Computed values

Task: estimate the Boltzmann equation in r2SCAN result for Y3GaS6 (R3).
Answer: wave-like tunneling fraction of the lattice thermal conductivity at 300 K from the Boltzmann transport equation with r2SCAN 25.00 %, lattice thermal conductivity anisotropy ratio κ_max/κ_min at 300 K (BTE, r2SCAN) 1.05, lattice contribution to the thermal conductivity along the least conducting axis at 300 K, calculated by solving the BTE with the r²SCAN functional 1.37 W m⁻¹ K⁻¹, r2SCAN BTE mode-averaged phonon linewidth normalized by frequency at 300 K 5.30 % and avg. lattice thermal conductivity (LTC) at 300 K with the r2SCAN meta-GGA 1.39 W m⁻¹ K⁻¹

Q: What does linear response in r2SCAN give for Hf5TiC5 (C2/m)?
A: The total EPC strength is 0.37.

Q: What does PBEsol give for ThAsSe (P4/nmm)?
A: The magnetization M is 0.00 μ_B/atom.

Q: What does r2SCAN give for La3AgGeS7 (P63)?
A: The total (electronic + ionic) dielectric constant is 15.4.

Q: What does r2SCAN give for Bi12ZnO20 sillenite?
A: The density ρ is 9.35 g cm⁻³, the energy above the lowest-energy combination of other phases is 58 meV per atom, the crystal binding energy relative to isolated atoms is 3.81 eV per atom and the electronic density of states at the Fermi level N(EF) is 0.52 per eV per atom.

Q: What does HSE06 give for Li2MgGeTe4 (I-4)?
A: The magnetization M is 0.00 μ_B/atom.

Q: What does r2SCAN give for Ba3(CO3)Cl4 (Pnma)?
A: The κph,a (300 K, r2SCAN BTE) is 0.81 W m⁻¹ K⁻¹, the b-axis lattice thermal conductivity at 300 K from the Boltzmann transport equation with r2SCAN is 0.67 W m⁻¹ K⁻¹, the κL along c at 300 K (r2SCAN-BTE) is 0.49 W m⁻¹ K⁻¹, the mean free path above which phonons carry half of the heat at 300 K (Boltzmann transport, r²SCAN) is 8.9 nm, the lattice contribution to the thermal conductivity at 300 K (directional average, single isotope per element, r2SCAN + BTE) is 0.67 W m⁻¹ K⁻¹ and the 4ph scattering rate Γ_4ph normalised by the total rate for heat-carrying modes at 300 K (BTE with r2SCAN force constants) is 10.8 %.

Task: estimate the r2SCAN result for SrNi2Ir3 (P6/mmm).
Answer: rigidity modulus 87 GPa and Young's modulus of elasticity 226 GPa

Task: estimate the PBE0 result for SrO (Pm-3m) (remark: without LO-TO splitting).
Answer: top zone-centre optical mode 121 cm-1
Measurements on SrO (Fm-3m) find a highest zone-centre phonon of 227 cm⁻¹ (infrared dielectric response).

Task: estimate the HSE06 with spin-orbit coupling where it matters, at 300 K result for Ca2LaRuO6 (Pc) (remark: without spin-orbit coupling).
Answer: hole density-of-states effective mass (HSE06) 4.61 m0

Q: What does r2SCAN+U give for GaSbO4 (Cmmm)?
A: The BTE-calculated LTC along the a axis at 300 K using r2SCAN+U is 36.69 W m⁻¹ K⁻¹, the b-axis κL at 300 K from the phonon BTE with r2SCAN+U is 18.95 W m⁻¹ K⁻¹, the phonon thermal conductivity in the c direction at 300 K from the BTE with r2SCAN+U force constants is 44.31 W m⁻¹ K⁻¹, the lattice thermal conductivity along the most conductive direction at 300 K (BTE, r2SCAN+U) is 44.31 W m⁻¹ K⁻¹, the thermal-conductivity-weighted median phonon mean free path Λ50 at 300 K (Boltzmann transport, r2SCAN with Hubbard U) is 62.5 nm and the directionally averaged isotopically pure lattice thermal conductivity κ_lat at 300 K from the Boltzmann transport equation with r²SCAN+U is 33.74 W m⁻¹ K⁻¹.

Task: estimate the r2SCAN+U+rVV10 result for Ag2CuCoO4 (P2/m).
Answer: formation energy per atom -0.71 eV per atom